{"compound": "HfZrGeSiO8", "space_group": "I-4", "system": "+2.25% uniaxial strain along [100], other dimensions held", "method": "HSE06@PBE", "theoretical direct band gap [eV]": 6.081}
{"compound": "hexagonal ordered W0.5Mo0.5Se2", "space_group": "P-6m2", "system": "under biaxial strain of +1.6% in the (0001) plane", "method": "GLLB-SC", "theoretical direct band gap [eV]": 1.408, "experimental value": "unstrained W0.5Mo0.5Se2 (alloy, P63/mmc): smallest direct gap 1.56 eV (optical absorption at room temperature)"}